Relaxed structures from a DFT study of Ce on C's site in Si2CN4 (Aea2)

They can include metastable forms and reference structures, such as a clean host or a free molecule. Learned potentials proposed many of the starting structures, and made any amorphous part.

A periodic cell (C11CeN48Si24, charge +1, atomic moments summing to 0.7 μB), relaxed in r2SCAN with forces of up to 0.29 eV/Å left:
84
Lattice="10.9346 0 0 5.4673 -6.963 -7.2743 5.4673 6.963 -7.2743" pbc="T T T"
C 16.409 -0.008 -14.323
Ce 10.882 0.048 -12.574
N 13.302 1.156 -11.995
N 19.402 -1.187 -11.945
C 13.716 0.011 -11.919
C 19.058 -0.024 -11.896
N 13.916 -1.168 -11.81
N 18.966 1.177 -11.822
Si 13.149 -4.156 -9.722
Si 7.663 -4.141 -9.702
Si 10.414 -2.854 -9.722
Si 15.868 -2.818 -9.717
Si 11.45 2.849 -9.722
Si 16.925 2.826 -9.707
Si 14.196 4.139 -9.71
Si 8.717 4.161 -9.716
N 10.844 -1.205 -9.557
N 16.223 -1.186 -9.472
C 10.938 -0.004 -9.487
C 16.392 0.007 -9.476
N 11.029 1.199 -9.546
N 16.561 1.201 -9.432
N 11.626 -3.808 -8.969
N 17.086 -3.772 -8.962
N 14.354 -3.179 -8.968
N 8.892 -3.149 -8.984
N 12.972 3.148 -8.984
N 7.509 3.186 -8.969
N 10.238 3.797 -8.969
N 15.713 3.803 -8.961
Si 11.46 -4.162 -7.288
Si 5.962 -4.08 -7.279
Si 8.75 -2.787 -7.303
Si 14.17 -2.809 -7.297
Si 7.685 2.819 -7.297
Si 13.117 2.788 -7.304
Si 10.409 4.148 -7.289
Si 15.891 4.117 -7.273
C 8.28 0.032 -7.068
C 13.58 -0.028 -7.071
N 11.033 -5.769 -7.001
N 8.396 -1.166 -7.041
N 13.637 -1.231 -7.043
N 8.186 1.233 -7.038
N 13.5 1.173 -7.043
N 10.851 5.753 -7.016
N 5.413 -5.616 -6.808
N 5.471 5.66 -6.774
N 7.51 -3.721 -6.562
N 15.713 -3.017 -6.556
N 6.146 3.054 -6.559
N 14.344 3.736 -6.56
N 12.992 -3.841 -6.545
N 10.259 -3.165 -6.547
N 11.603 3.144 -6.547
N 8.875 3.838 -6.547
Si 7.648 -4.099 -4.905
Si 13.113 -4.13 -4.863
Si 4.908 -2.767 -4.868
Si 10.391 -2.823 -4.865
Si 6.018 2.79 -4.874
Si 11.468 2.792 -4.866
Si 8.76 4.13 -4.866
Si 14.199 4.083 -4.897
N 10.729 -1.204 -4.566
C 10.923 -0.015 -4.602
N 11.115 1.174 -4.576
N 5.29 -1.182 -4.473
C 5.473 0.007 -4.524
N 5.658 1.196 -4.492
N 6.116 -3.804 -4.147
N 11.606 -3.798 -4.119
N 3.409 -3.189 -4.119
N 8.88 -3.222 -4.112
N 7.513 3.215 -4.12
N 12.982 3.177 -4.113
N 4.799 3.804 -4.145
N 10.259 3.774 -4.12
N 2.894 -1.178 -2.197
N 8.296 -1.216 -2.19
C 2.738 0.016 -2.198
C 8.185 -0.015 -2.233
N 8.053 1.183 -2.226
N 2.597 1.213 -2.144

A periodic cell (C11CeN48Si24, charge +3, atomic moments summing to 0.9 μB), relaxed in r2SCAN with forces of up to 0.40 eV/Å left:
84
Lattice="10.9346 0 0 5.4673 -6.963 -7.2743 5.4673 6.963 -7.2743" pbc="T T T"
C 16.382 0.024 -14.312
N 10.814 -0.009 -13.789
C 19.113 0.004 -11.875
N 19.036 1.205 -11.906
N 13.832 -1.218 -11.848
N 19.185 -1.198 -11.791
C 13.688 -0.023 -11.841
N 13.544 1.174 -11.78
Si 7.677 -4.133 -9.704
Si 13.084 -4.083 -9.688
Si 15.871 -2.851 -9.694
Si 10.368 -2.76 -9.678
Si 16.948 2.734 -9.705
Si 11.484 2.823 -9.68
Si 8.749 4.069 -9.697
Si 14.202 4.165 -9.711
N 16.332 -1.253 -9.389
N 10.643 -1.134 -9.376
C 10.926 0.036 -9.392
C 16.398 -0.048 -9.416
N 16.462 1.163 -9.377
N 11.208 1.207 -9.332
N 17.054 -3.93 -8.96
N 15.777 3.859 -8.968
N 11.592 -3.725 -8.936
N 8.86 -3.192 -8.925
N 14.357 -3.203 -8.941
N 7.51 3.14 -8.937
N 12.991 3.273 -8.931
N 10.255 3.795 -8.946
Si 6.005 -4.167 -7.259
Si 11.455 -4.121 -7.268
Si 14.197 -2.802 -7.27
Si 7.679 2.781 -7.252
Si 13.148 2.847 -7.267
Si 10.396 4.162 -7.266
N 5.654 -6.069 -7.24
Si 8.703 -2.839 -7.246
Si 15.869 4.106 -7.244
C 13.753 0.04 -7.054
N 11.103 -5.749 -7.012
N 13.941 -1.152 -7.023
C 8.112 -0.049 -6.987
N 7.945 1.145 -6.982
N 13.575 1.236 -7.024
N 10.717 5.796 -7.026
N 8.27 -1.245 -6.92
N 7.514 -3.896 -6.518
N 12.962 -3.735 -6.52
N 15.7 -3.275 -6.509
N 10.231 -3.16 -6.511
N 6.168 3.22 -6.493
N 11.633 3.2 -6.526
N 8.892 3.752 -6.517
N 14.355 3.858 -6.511
Si 13.146 -4.149 -4.863
Si 11.473 2.843 -4.867
Si 7.672 -4.192 -4.815
Si 10.405 -2.866 -4.844
Si 4.95 -2.832 -4.836
Si 5.965 2.825 -4.811
Si 8.724 4.124 -4.843
Si 14.185 4.185 -4.816
C 5.437 0.003 -4.651
C 10.959 -0.029 -4.697
N 11.104 1.161 -4.654
N 5.335 -1.201 -4.626
N 5.528 1.206 -4.61
N 10.852 -1.227 -4.446
N 6.157 -3.807 -4.086
N 11.622 -3.828 -4.092
N 3.42 -3.169 -4.1
N 8.877 -3.16 -4.099
N 12.985 3.146 -4.101
N 7.499 3.157 -4.093
N 10.239 3.741 -4.088
N 4.768 3.833 -4.081
C 2.863 -0.024 -2.21
C 8.202 0.042 -2.178
N 2.567 1.143 -2.194
N 2.778 -1.243 -2.122
N 8.704 -1.088 -2.146
N 7.889 1.189 -2.134
Ce 11.167 -0.562 -1.903

A periodic cell (C11CeN48Si24, charge -4), relaxed in r2SCAN with forces of up to 0.14 eV/Å left:
84
Lattice="10.9346 0 0 5.4673 -6.963 -7.2743 5.4673 6.963 -7.2743" pbc="T T T"
C 16.397 0.02 -14.33
Ce 20.186 0.045 -14.294
N 18.87 1.085 -11.957
N 19.15 -1.161 -11.915
C 13.679 0.009 -11.86
N 13.88 -1.182 -11.828
N 13.498 1.204 -11.821
C 18.54 -0.079 -11.434
C 17.35 -0.138 -10.289
N 16.92 -1.332 -9.99
Si 16.043 -2.702 -9.751
N 16.894 0.976 -9.763
Si 16.956 2.627 -9.75
Si 7.669 -4.162 -9.66
Si 10.448 -2.813 -9.684
Si 11.48 2.882 -9.697
Si 8.691 4.095 -9.692
Si 14.266 4.236 -9.656
Si 13.289 -4.202 -9.648
C 10.934 0.035 -9.468
N 11.125 1.227 -9.473
N 10.744 -1.156 -9.394
N 14.452 -3.025 -8.97
N 17.117 -3.785 -8.906
N 11.711 -3.74 -8.941
N 8.941 -3.225 -8.933
N 7.504 3.138 -8.921
N 12.964 3.266 -8.941
N 15.698 3.526 -8.939
N 10.221 3.789 -8.929
Si 11.549 -4.117 -7.28
Si 8.755 -2.858 -7.263
Si 14.249 -2.735 -7.281
Si 7.66 2.78 -7.253
Si 13.131 2.874 -7.278
Si 15.913 4.085 -7.276
Si 10.367 4.151 -7.256
Si 5.914 -4.099 -7.21
C 13.541 0.021 -7.079
N 13.423 1.216 -7.105
N 11.159 -5.761 -7.034
N 8.411 -1.217 -7.029
N 13.611 -1.18 -6.997
C 8.291 -0.018 -7.049
N 8.205 1.183 -7.023
N 5.337 5.658 -7.044
N 10.703 5.798 -7.025
N 5.192 -5.476 -6.747
N 7.524 -3.777 -6.509
N 13.069 -3.799 -6.526
N 10.283 -3.204 -6.523
N 15.793 -2.811 -6.523
N 6.145 2.994 -6.487
N 11.611 3.219 -6.514
N 14.351 3.727 -6.469
N 8.856 3.798 -6.508
Si 13.139 -4.242 -4.834
Si 7.67 -4.116 -4.836
Si 10.414 -2.829 -4.837
Si 4.918 -2.747 -4.816
Si 5.993 2.82 -4.791
Si 11.482 2.813 -4.838
Si 8.728 4.125 -4.816
Si 14.153 4.217 -4.809
N 10.802 -1.202 -4.656
C 10.937 -0.009 -4.663
N 11.142 1.175 -4.667
C 5.393 0.038 -4.384
N 5.545 1.232 -4.394
N 5.17 -1.146 -4.303
N 6.167 -3.706 -4.087
N 11.645 -3.738 -4.11
N 3.433 -3.257 -4.083
N 8.894 -3.146 -4.093
N 13.004 3.097 -4.077
N 7.523 3.165 -4.063
N 10.225 3.705 -4.105
N 4.784 3.841 -4.08
C 8.321 0.032 -2.665
N 2.833 -1.233 -2.208
C 2.698 -0.036 -2.17
N 2.588 1.163 -2.095
N 8.572 -1.105 -1.941
N 8.221 1.183 -1.916

A periodic cell (C11CeN48Si24, charge +4, net moment 2 μB), relaxed in HSE06 with forces of up to 0.12 eV/Å left:
84
Lattice="10.9346 0 0 5.4673 -6.963 -7.2743 5.4673 6.963 -7.2743" pbc="T T T"
C 16.388 0.021 -14.315
N 11.008 0.054 -13.931
N 19.219 -1.22 -11.946
C 19.117 -0.024 -11.929
N 19.015 1.169 -11.88
N 13.83 -1.186 -11.809
C 13.685 0.003 -11.84
N 13.536 1.193 -11.831
Si 7.685 -4.109 -9.689
Si 13.104 -4.073 -9.681
Si 10.391 -2.756 -9.687
Si 15.863 -2.813 -9.697
Si 16.972 2.716 -9.724
Si 11.453 2.831 -9.693
Si 8.737 4.08 -9.7
Si 14.176 4.171 -9.693
N 16.298 -1.207 -9.405
N 10.659 -1.123 -9.425
C 10.92 0.046 -9.418
C 16.371 -0.016 -9.39
N 11.178 1.216 -9.348
N 16.434 1.191 -9.306
N 17.074 -3.842 -8.951
N 15.777 3.835 -8.95
N 11.612 -3.721 -8.936
N 8.891 -3.194 -8.926
N 14.373 -3.204 -8.928
N 7.507 3.145 -8.933
N 12.953 3.285 -8.926
N 10.237 3.814 -8.942
Si 11.459 -4.135 -7.272
Si 6.032 -4.01 -7.257
Si 8.742 -2.815 -7.252
Si 14.178 -2.813 -7.261
Si 7.729 2.771 -7.257
Si 13.042 2.785 -7.283
Si 15.76 3.553 -7.286
Si 10.379 4.184 -7.262
N 5.687 -5.899 -7.197
C 13.673 -0.002 -7.078
N 13.515 1.191 -7.093
N 11.068 -5.754 -7.043
N 8.314 -1.218 -6.958
N 13.85 -1.182 -7.007
C 8.203 -0.027 -7.003
N 8.092 1.167 -6.979
N 10.769 5.793 -7.009
N 7.531 -3.827 -6.508
N 12.975 -3.79 -6.523
N 10.254 -3.156 -6.507
N 15.694 -3.213 -6.499
N 6.184 3.117 -6.479
N 11.571 3.167 -6.513
N 14.319 3.715 -6.51
N 8.862 3.819 -6.517
Si 13.153 -4.181 -4.863
Si 7.673 -4.164 -4.811
Si 10.407 -2.869 -4.844
Si 4.934 -2.817 -4.818
Si 5.989 2.794 -4.761
Si 11.455 2.848 -4.844
Si 14.191 4.14 -4.822
Si 8.72 4.165 -4.835
C 10.95 -0.027 -4.683
N 5.306 -1.193 -4.574
C 5.441 -0.004 -4.582
N 11.086 1.156 -4.578
N 5.562 1.19 -4.527
N 10.852 -1.222 -4.442
N 6.154 -3.791 -4.092
N 11.628 -3.826 -4.093
N 3.41 -3.188 -4.095
N 8.886 -3.149 -4.076
N 12.976 3.141 -4.088
N 7.517 3.171 -4.083
N 4.774 3.812 -4.088
N 10.234 3.765 -4.082
N 2.729 -1.226 -2.163
C 2.827 -0.011 -2.202
C 8.231 0.045 -2.163
N 2.508 1.145 -2.151
N 8.753 -1.08 -2.111
N 7.931 1.183 -2.146
Ce 11.164 -0.494 -1.979

A periodic cell (C11CeN48Si24, charge +3, net moment 1 μB), relaxed in HSE06 with forces of up to 0.20 eV/Å left:
84
Lattice="10.9346 0 0 5.4673 -6.963 -7.2743 5.4673 6.963 -7.2743" pbc="T T T"
C 16.385 0.022 -14.313
N 10.832 0.002 -13.836
N 13.832 -1.21 -11.853
C 19.116 0.001 -11.881
N 19.023 1.195 -11.905
N 19.204 -1.194 -11.812
C 13.682 -0.022 -11.848
N 13.531 1.168 -11.801
Si 7.679 -4.125 -9.695
Si 13.089 -4.086 -9.683
Si 10.375 -2.764 -9.674
Si 15.869 -2.845 -9.688
Si 16.948 2.733 -9.702
Si 11.48 2.819 -9.676
Si 8.751 4.075 -9.694
Si 14.194 4.164 -9.702
N 16.314 -1.238 -9.405
N 10.654 -1.134 -9.391
C 10.928 0.032 -9.4
C 16.392 -0.042 -9.423
N 16.467 1.161 -9.383
N 11.201 1.199 -9.347
N 15.773 3.853 -8.964
N 17.061 -3.908 -8.949
N 11.598 -3.729 -8.93
N 8.869 -3.192 -8.919
N 14.362 -3.212 -8.93
N 7.503 3.16 -8.931
N 12.984 3.271 -8.924
N 10.252 3.791 -8.939
N 5.664 -6.076 -7.278
Si 6.006 -4.145 -7.252
Si 11.453 -4.126 -7.262
Si 14.192 -2.803 -7.262
Si 13.139 2.837 -7.263
Si 10.397 4.165 -7.262
Si 8.705 -2.831 -7.242
Si 7.683 2.785 -7.248
Si 15.858 4.073 -7.245
C 13.739 0.033 -7.053
N 11.105 -5.757 -7.019
N 13.931 -1.152 -7.025
C 8.123 -0.041 -6.996
N 7.956 1.147 -6.994
N 13.553 1.221 -7.028
N 10.721 5.801 -7.031
N 8.283 -1.23 -6.935
N 7.513 -3.881 -6.509
N 12.96 -3.741 -6.513
N 15.694 -3.273 -6.499
N 10.23 -3.164 -6.505
N 6.171 3.225 -6.488
N 11.63 3.202 -6.52
N 8.893 3.758 -6.512
N 14.354 3.841 -6.506
Si 13.147 -4.153 -4.856
Si 11.468 2.846 -4.863
Si 7.673 -4.189 -4.809
Si 10.404 -2.859 -4.841
Si 4.949 -2.83 -4.828
Si 5.968 2.82 -4.806
Si 8.721 4.128 -4.837
Si 14.183 4.178 -4.813
C 10.948 -0.022 -4.689
N 11.096 1.16 -4.658
N 5.329 -1.196 -4.627
C 5.445 0 -4.648
N 5.552 1.196 -4.61
N 10.835 -1.215 -4.443
N 6.161 -3.8 -4.079
N 11.626 -3.812 -4.083
N 3.421 -3.175 -4.093
N 8.882 -3.164 -4.088
N 7.497 3.162 -4.085
N 12.978 3.151 -4.092
N 10.235 3.74 -4.079
N 4.763 3.818 -4.075
C 2.853 -0.016 -2.215
C 8.214 0.041 -2.177
N 2.557 1.143 -2.196
N 2.784 -1.23 -2.14
N 8.712 -1.087 -2.142
N 7.905 1.18 -2.145
Ce 11.18 -0.61 -1.911

A periodic cell (C11CeN48Si24, charge +2), relaxed in HSE06 with forces of up to 0.12 eV/Å left:
84
Lattice="10.9346 0 0 5.4673 -6.963 -7.2743 5.4673 6.963 -7.2743" pbc="T T T"
C 16.395 0.019 -14.306
N 13.872 -1.218 -11.864
N 18.983 1.221 -11.924
C 13.692 -0.037 -11.807
C 19.112 0.035 -11.848
N 19.235 -1.153 -11.722
N 13.518 1.147 -11.694
Si 7.67 -4.156 -9.689
Si 13.058 -4.047 -9.67
Si 8.761 4.057 -9.674
Si 14.246 4.218 -9.684
Si 15.888 -2.873 -9.643
Si 10.333 -2.738 -9.641
Si 11.524 2.842 -9.636
Si 16.931 2.794 -9.639
N 16.357 -1.245 -9.38
N 10.599 -1.097 -9.365
C 16.404 -0.036 -9.4
C 10.925 0.058 -9.362
N 16.45 1.175 -9.377
N 11.247 1.213 -9.299
N 17.022 -4.069 -8.942
N 11.575 -3.68 -8.905
N 8.821 -3.191 -8.894
N 14.35 -3.19 -8.918
N 7.536 3.111 -8.915
N 13.037 3.311 -8.896
N 10.275 3.803 -8.918
N 15.836 4.029 -8.931
N 16.392 -6.307 -7.398
Si 5.924 -4.519 -7.224
Si 11.427 -4.109 -7.248
Si 8.605 -2.888 -7.208
Si 14.221 -2.813 -7.236
Si 7.652 2.794 -7.217
Si 13.243 2.897 -7.23
Si 10.426 4.151 -7.237
Si 15.945 4.473 -7.191
N 5.521 6.206 -7.245
N 11.125 -5.76 -7.041
N 14.036 -1.127 -7.005
C 8.021 -0.071 -6.951
C 13.843 0.065 -7.026
N 13.658 1.258 -6.999
N 10.727 5.797 -6.996
N 8.178 -1.267 -6.905
N 7.853 1.123 -6.938
N 7.457 -4.013 -6.5
N 12.92 -3.676 -6.488
N 15.692 -3.42 -6.495
N 10.16 -3.207 -6.494
N 11.688 3.208 -6.505
N 6.173 3.38 -6.485
N 8.933 3.702 -6.487
N 14.408 3.981 -6.5
Si 4.968 -2.86 -4.855
Si 7.666 -4.223 -4.787
Si 13.133 -4.117 -4.838
Si 10.384 -2.881 -4.841
C 10.956 -0.019 -4.774
Si 5.95 2.864 -4.838
Si 11.487 2.854 -4.849
Si 8.735 4.111 -4.824
Si 14.193 4.224 -4.798
N 5.33 -1.194 -4.73
C 5.444 0.007 -4.738
N 5.551 1.208 -4.702
N 10.799 -1.205 -4.602
N 11.143 1.158 -4.606
N 3.44 -3.175 -4.08
N 8.881 -3.18 -4.068
N 7.482 3.179 -4.076
N 12.985 3.186 -4.078
N 6.173 -3.79 -4.042
N 11.621 -3.781 -4.045
N 10.244 3.729 -4.05
N 4.756 3.833 -4.04
N 8.684 -1.018 -2.253
N 2.622 1.128 -2.269
C 2.87 -0.045 -2.236
C 8.16 0.091 -2.209
N 2.78 -1.249 -2.147
N 7.822 1.22 -2.126
Ce 11.117 -0.241 -2.007

A periodic cell (C11CeN48Si24, charge +2), relaxed in HSE06 with forces of up to 0.16 eV/Å left:
84
Lattice="10.9346 0 0 5.4673 -6.963 -7.2743 5.4673 6.963 -7.2743" pbc="T T T"
C 16.4 0.013 -14.304
N 13.876 -1.22 -11.859
N 18.958 1.228 -11.9
C 13.689 -0.04 -11.809
C 19.099 0.041 -11.833
N 19.231 -1.146 -11.714
N 13.509 1.143 -11.705
Si 7.664 -4.157 -9.687
Si 13.066 -4.055 -9.668
Si 8.771 4.064 -9.668
Si 14.237 4.2 -9.686
Si 15.886 -2.871 -9.642
Si 10.335 -2.748 -9.641
Si 11.524 2.83 -9.64
Si 16.927 2.8 -9.643
N 16.347 -1.238 -9.384
N 10.618 -1.111 -9.36
C 10.929 0.046 -9.362
C 16.404 -0.031 -9.406
N 16.458 1.18 -9.385
N 11.238 1.205 -9.304
N 17.025 -4.046 -8.935
N 11.575 -3.696 -8.907
N 8.818 -3.189 -8.899
N 14.347 -3.184 -8.913
N 7.53 3.131 -8.915
N 13.038 3.289 -8.897
N 10.282 3.789 -8.915
N 15.821 4.01 -8.924
N 5.581 -6.363 -7.4
Si 5.923 -4.502 -7.226
Si 11.427 -4.119 -7.25
Si 8.602 -2.883 -7.216
Si 14.213 -2.808 -7.232
Si 7.656 2.807 -7.22
Si 13.248 2.903 -7.226
Si 10.429 4.149 -7.237
Si 15.946 4.496 -7.184
N 11.135 -5.768 -7.033
N 14.027 -1.123 -7.001
C 8.018 -0.062 -6.96
C 13.842 0.07 -7.017
N 7.847 1.132 -6.952
N 13.666 1.265 -6.984
N 10.726 5.793 -6.999
N 5.384 6.266 -7.043
N 8.179 -1.258 -6.912
N 7.453 -4.008 -6.501
N 12.913 -3.671 -6.486
N 15.683 -3.42 -6.488
N 10.154 -3.22 -6.503
N 11.694 3.217 -6.503
N 6.183 3.409 -6.481
N 8.941 3.697 -6.48
N 14.41 4 -6.5
Si 10.372 -2.879 -4.855
Si 7.665 -4.224 -4.79
Si 13.128 -4.108 -4.834
Si 4.963 -2.856 -4.849
C 10.933 -0.008 -4.835
Si 5.953 2.874 -4.838
Si 11.491 2.857 -4.849
Si 8.739 4.11 -4.819
Si 14.191 4.232 -4.795
N 5.324 -1.189 -4.734
N 10.766 -1.196 -4.68
C 5.448 0.012 -4.75
N 5.566 1.212 -4.724
N 11.135 1.163 -4.663
N 3.435 -3.17 -4.074
N 8.877 -3.184 -4.072
N 7.484 3.179 -4.074
N 12.988 3.184 -4.078
N 6.173 -3.791 -4.046
N 11.618 -3.753 -4.045
N 10.246 3.727 -4.049
N 4.753 3.832 -4.041
N 8.647 -1.046 -2.241
C 2.9 -0.033 -2.213
C 8.163 0.078 -2.204
N 2.648 1.137 -2.249
N 2.814 -1.24 -2.128
Ce 11.163 -0.398 -2.111
N 7.859 1.218 -2.123

A periodic cell (C11CeN48Si24, charge +1, net moment 1 μB), relaxed in HSE06 with forces of up to 0.13 eV/Å left:
84
Lattice="10.9346 0 0 5.4673 -6.963 -7.2743 5.4673 6.963 -7.2743" pbc="T T T"
C 16.405 -0.006 -14.33
Ce 10.901 0.142 -12.62
N 19.424 -1.171 -11.968
N 13.301 1.147 -11.994
C 13.712 0.006 -11.924
C 19.085 -0.014 -11.917
N 18.974 1.178 -11.86
N 13.927 -1.163 -11.84
Si 13.152 -4.155 -9.711
Si 7.659 -4.14 -9.692
Si 10.411 -2.853 -9.719
Si 15.872 -2.82 -9.706
Si 11.442 2.849 -9.721
Si 16.925 2.818 -9.706
Si 14.19 4.139 -9.705
Si 8.709 4.163 -9.708
N 10.815 -1.197 -9.558
N 11.043 1.191 -9.56
N 16.227 -1.183 -9.491
C 10.931 -0.004 -9.507
C 16.395 0.003 -9.492
N 16.561 1.19 -9.46
N 11.631 -3.795 -8.963
N 8.899 -3.167 -8.972
N 14.357 -3.178 -8.962
N 7.501 3.187 -8.96
N 12.955 3.169 -8.976
N 10.227 3.789 -8.961
N 15.704 3.782 -8.96
N 17.087 -3.767 -8.946
Si 11.463 -4.158 -7.286
Si 5.958 -4.08 -7.261
Si 8.747 -2.793 -7.298
Si 14.171 -2.798 -7.293
Si 7.683 2.811 -7.291
Si 13.111 2.796 -7.3
Si 10.399 4.149 -7.284
Si 15.885 4.079 -7.275
N 8.425 -1.161 -7.06
N 13.641 -1.217 -7.059
C 8.288 0.027 -7.077
C 13.56 -0.023 -7.086
N 13.457 1.169 -7.07
N 11.067 -5.777 -7.017
N 8.173 1.219 -7.05
N 10.81 5.766 -7.027
N 5.451 -5.63 -6.801
N 5.503 5.613 -6.787
N 15.711 -3.007 -6.553
N 12.989 -3.825 -6.541
N 7.504 -3.712 -6.547
N 10.251 -3.18 -6.539
N 6.145 3.042 -6.542
N 11.606 3.164 -6.538
N 14.344 3.729 -6.546
N 8.872 3.825 -6.538
Si 7.645 -4.101 -4.894
Si 13.118 -4.121 -4.863
Si 4.906 -2.763 -4.864
Si 10.394 -2.822 -4.863
Si 6.014 2.777 -4.856
Si 11.465 2.796 -4.861
Si 8.756 4.122 -4.859
Si 14.2 4.088 -4.884
N 10.725 -1.195 -4.581
C 10.931 -0.015 -4.61
N 11.136 1.166 -4.592
N 5.291 -1.181 -4.457
C 5.473 0.001 -4.499
N 5.658 1.183 -4.47
N 6.109 -3.806 -4.145
N 11.611 -3.793 -4.114
N 3.41 -3.186 -4.11
N 8.886 -3.228 -4.104
N 7.509 3.212 -4.109
N 12.97 3.196 -4.1
N 4.797 3.792 -4.137
N 10.252 3.765 -4.107
N 2.878 -1.175 -2.198
N 8.345 -1.2 -2.186
C 2.716 0.012 -2.201
C 8.209 -0.008 -2.222
N 2.566 1.201 -2.162
N 8.06 1.181 -2.216

A periodic cell (C11CeN48Si24), relaxed in HSE06 with forces of up to 0.10 eV/Å left:
84
Lattice="10.9346 0 0 5.4673 -6.963 -7.2743 5.4673 6.963 -7.2743" pbc="T T T"
C 16.409 -0.009 -14.334
Ce 10.897 0.037 -12.772
N 19.378 -1.206 -11.982
N 13.346 1.181 -12.033
C 13.707 0.032 -11.931
C 19.078 -0.041 -11.907
N 13.917 -1.14 -11.816
N 18.944 1.149 -11.823
Si 13.159 -4.161 -9.715
Si 7.66 -4.126 -9.683
Si 10.426 -2.856 -9.728
Si 15.864 -2.81 -9.707
Si 11.437 2.848 -9.729
Si 16.927 2.821 -9.697
Si 14.195 4.125 -9.691
Si 8.707 4.166 -9.71
N 10.827 -1.2 -9.569
N 11.047 1.191 -9.556
N 16.163 -1.166 -9.494
C 10.937 -0.005 -9.533
C 16.392 0.008 -9.49
N 16.62 1.182 -9.451
N 11.642 -3.799 -8.956
N 8.916 -3.165 -8.972
N 14.359 -3.192 -8.955
N 7.501 3.202 -8.955
N 12.947 3.162 -8.971
N 10.22 3.785 -8.956
N 17.105 -3.705 -8.949
N 15.691 3.737 -8.948
Si 11.476 -4.162 -7.279
Si 5.952 -4.024 -7.254
Si 8.769 -2.777 -7.3
Si 14.165 -2.8 -7.288
Si 7.688 2.811 -7.289
Si 13.098 2.776 -7.299
Si 10.391 4.148 -7.281
Si 15.9 4.061 -7.248
N 13.517 -1.252 -7.095
N 8.493 -1.132 -7.088
C 13.482 -0.055 -7.111
C 8.378 0.058 -7.108
N 13.413 1.138 -7.085
N 8.301 1.253 -7.087
N 11.056 -5.779 -7.018
N 10.83 5.762 -7.037
N 5.447 -5.519 -6.801
N 5.446 5.557 -6.771
N 15.713 -2.903 -6.555
N 6.143 2.941 -6.556
N 13.008 -3.858 -6.534
N 7.507 -3.642 -6.541
N 10.268 -3.179 -6.534
N 11.592 3.156 -6.535
N 14.345 3.662 -6.541
N 8.857 3.857 -6.536
Si 13.122 -4.158 -4.853
Si 7.642 -4.076 -4.902
Si 10.402 -2.828 -4.853
Si 4.898 -2.748 -4.856
Si 6.026 2.767 -4.861
Si 11.458 2.801 -4.854
Si 14.206 4.065 -4.895
Si 8.748 4.157 -4.856
N 10.75 -1.199 -4.574
C 10.927 -0.013 -4.601
N 11.101 1.173 -4.583
N 5.231 -1.167 -4.391
C 5.47 0.005 -4.443
N 5.711 1.176 -4.412
N 6.124 -3.759 -4.135
N 11.615 -3.802 -4.108
N 3.406 -3.204 -4.108
N 8.892 -3.217 -4.097
N 7.515 3.225 -4.109
N 12.969 3.18 -4.097
N 4.791 3.755 -4.132
N 10.249 3.78 -4.11
N 2.88 -1.167 -2.211
N 8.338 -1.21 -2.184
C 2.708 0.02 -2.196
C 8.215 -0.018 -2.225
N 8.072 1.173 -2.235
N 2.554 1.208 -2.146

A periodic cell (C11CeN48Si24, charge -1, net moment 1 μB), relaxed in HSE06 with forces of up to 0.24 eV/Å left:
84
Lattice="10.9346 0 0 5.4673 -6.963 -7.2743 5.4673 6.963 -7.2743" pbc="T T T"
C 16.439 0.025 -14.323
N 13.83 -1.132 -11.901
C 13.696 0.059 -11.908
N 19.041 1.212 -11.864
N 13.58 1.251 -11.844
C 19.132 0.014 -11.579
N 19.313 -1.149 -11.443
Si 7.756 -4.009 -9.767
Si 13.202 -4.11 -9.711
Si 10.479 -2.794 -9.726
Si 15.944 -2.759 -9.691
N 10.929 1.228 -9.652
Si 11.458 2.832 -9.749
Si 16.974 2.894 -9.671
Si 14.2 4.087 -9.669
Si 8.774 4.25 -9.713
C 10.93 0.029 -9.584
N 10.921 -1.167 -9.483
N 16.133 -1.092 -9.421
C 16.412 0.072 -9.45
N 16.683 1.242 -9.436
N 17.209 -3.644 -8.971
N 12.981 3.09 -8.959
N 7.554 3.286 -8.957
N 10.286 3.841 -8.965
N 11.705 -3.752 -8.935
N 14.442 -3.214 -8.938
N 8.987 -3.114 -8.941
N 15.71 3.786 -8.9
N 12.747 0.826 -7.379
Si 6.081 -4.218 -7.313
Si 11.527 -4.111 -7.264
Si 8.804 -2.764 -7.276
Si 14.289 -2.849 -7.262
Si 13.04 2.512 -7.303
Si 7.721 2.88 -7.292
Si 10.444 4.163 -7.284
N 5.678 -5.789 -7.153
C 13.313 -0.211 -7.179
Si 15.659 3.8 -7.155
C 8.323 0.065 -7.087
N 8.176 1.254 -7.127
N 11.197 -5.758 -7.031
N 8.481 -1.121 -7.001
N 10.793 5.806 -7.017
Ce 14.741 -6.564 -6.916
N 13.845 -1.26 -6.942
N 13.078 -3.868 -6.52
N 7.591 -3.715 -6.534
N 10.33 -3.129 -6.508
N 15.801 -3.144 -6.541
N 6.227 3.172 -6.52
N 11.643 3.206 -6.533
N 8.931 3.84 -6.528
N 14.423 2.838 -6.429
N 15.1 5.172 -6.347
Si 14.371 4.185 -5.061
Si 7.718 -4.093 -4.877
Si 4.988 -2.781 -4.882
Si 8.786 4.213 -4.856
Si 13.182 -4.121 -4.8
Si 10.448 -2.738 -4.831
Si 6.082 2.823 -4.842
Si 11.543 2.92 -4.837
N 5.323 -1.157 -4.582
N 10.797 -1.101 -4.581
C 5.58 0.012 -4.603
C 10.979 0.091 -4.591
N 5.868 1.171 -4.552
N 11.149 1.276 -4.549
N 13.044 3.334 -4.15
N 6.214 -3.715 -4.119
N 11.667 -3.705 -4.077
N 3.474 -3.136 -4.105
N 8.935 -3.131 -4.085
N 7.599 3.216 -4.098
N 4.842 3.716 -4.078
N 10.303 3.885 -4.104
C 8.174 -0.022 -2.257
C 2.808 0.113 -2.266
N 2.678 1.3 -2.296
N 2.958 -1.083 -2.207
N 8.08 1.179 -2.176
N 8.334 -1.207 -2.136
